Q: What does GGA-PBE give for rhombohedral Ti3Nb3Sn2 intermetallic in R32?
A: The volume is 18.4 Å³ per atom.

Q: What does r²SCAN+U+rVV10 give for trigonal iron gold chloride (FeAu3Cl6) in P312?
A: The volume is 22.7 Å³ per atom.

Q: What does r²SCAN give for rhombohedral sodium barium lanthanum oxide (Na2Ba2La4O9) in R-3m?
A: The volume is 17.1 Å³ per atom.

Q: What does GGA-PBE give for monoclinic BeO4S in Cc?
A: The volume is 12.6 Å³ per atom.
Experiment gives BeO4S (I-4) a volume of 11.59 Å³/atom (diffraction).

Q: What does r²SCAN give for hexagonal barium lanthanum silicide (Ba3La2Si3) in P63/mcm?
A: The volume is 34.8 Å³ per atom.

Q: What does r²SCAN+rVV10 give for MgSn(BO3)2 in R-3?
A: The volume is 9.5 Å³ per atom.
In the lab, it shows a volume of 9.55 Å³/atom (diffraction).

Q: What does r²SCAN+rVV10 give for monoclinic Cu3FMn2O5 in Cm?
A: The volume is 10.6 Å³ per atom.

Q: What does r²SCAN give for tetragonal lithium barium titanium oxide (Li2BaTiO4) in I-42m?
A: The volume is 13.3 Å³ per atom.

Task: estimate the GGA-PBE result for Na4VO4Cl in P4/nmm.
Answer: volume 16.7 Å³ per atom

Q: What does r²SCAN give for tetragonal lanthanum cobalt nickel boride (LaCoNiB2) in I-4m2?
A: The volume is 13.2 Å³ per atom.

Task: estimate the r²SCAN+U+rVV10 result for NiHPO4·3H2O in P1.
Answer: volume 8.2 Å³ per atom

Task: estimate the r²SCAN+rVV10 result for AuRhTeBr2 in P21/m.
Answer: volume 27.0 Å³ per atom